Calculations on B2 MnZn (#221) (on the lattice of MnAl) with PBEsol (remark: without LO-TO splitting) yield a top zone-centre optical mode of 264 1/cm.
Calculations on Hg4SSeTe2 (I-42m) with PET-OMat-S+D3(BJ) (machine-learned potential) (remark: without LO-TO splitting) yield a top zone-centre optical mode of 228 1/cm.
Calculations on MgPt (P4/mmm) with PET-OMat-S (machine-learned potential) (remark: without LO-TO splitting) yield a top zone-centre optical mode of 260 1/cm.
With PBEsol, we obtain for SrSnO3 (strontium stannate) (#63) (+1.6% uniaxial strain along [100], other dimensions held) (remark: without LO-TO splitting) a top zone-centre optical mode of 646 1/cm.
With PBEsol, we obtain for ferroelectric LiNbO3 (R3c) (+2.4% uniaxial strain along [0001]) (remark: without LO-TO splitting) a top zone-centre optical mode of 870 1/cm. In experiments on unstrained LiNbO3 (R-3), the highest zone-centre phonon is 738 cm⁻¹ (powder, Raman scattering).
With MACE-MPA-0 (machine-learned potential), we obtain for Ag2PbSiTe4 (#121) (remark: without LO-TO splitting) a top zone-centre optical mode of 289 1/cm.
With HSE06, we obtain for O4Rb4Ru (#12) (+3.38% shear strain between [100] and [010]) (remark: without LO-TO splitting) a top zone-centre optical mode of 716 1/cm.
With r2SCAN, we obtain for O6Pb2RuSr (#148) (remark: without LO-TO splitting) a top zone-centre optical mode of 672 1/cm.
With MACE-MPA-0 (machine-learned potential), we obtain for H6Rb2Sn (#164) (on the lattice of K2SnH6) (remark: without LO-TO splitting) a top zone-centre optical mode of 1521 1/cm.
Calculations on Au4InSn3 (Pmm2) (on the lattice of Au4AgSn3) with r2SCAN (remark: without LO-TO splitting) yield a top zone-centre optical mode of 173 1/cm.
With r2SCAN, we obtain for AlGa2InSb4 (#160) (remark: without LO-TO splitting) a top zone-centre optical mode of 319 1/cm.
With PBEsol, we obtain for LaNbO4 (I41/a) (remark: without LO-TO splitting) a top zone-centre optical mode of 792 1/cm. As measured, LaNbO4 (C2/c) has a highest zone-centre phonon of 803 cm⁻¹ (at room temperature, by Raman spectroscopy, on a polycrystal).
Calculations on AlGaMg3Se6 (#160) (+3% uniaxial strain along [1-100], other dimensions held) with PET-OMAD-S+D3(BJ) (machine-learned potential) (remark: without LO-TO splitting) yield a top zone-centre optical mode of 355 1/cm.
With r2SCAN+D3(BJ), we obtain for 1T-silicon ditelluride (+2% uniaxial strain along [11-20]) (remark: without LO-TO splitting) a top zone-centre optical mode of 328 1/cm.
Calculations on HfMo3S6Te2 (#156) with r2SCAN+D3(BJ) (remark: without LO-TO splitting) yield a top zone-centre optical mode of 437 1/cm.
With PBEsol, we obtain for Pt3Zn5 (Cmmm) (remark: without LO-TO splitting) a top zone-centre optical mode of 235 1/cm.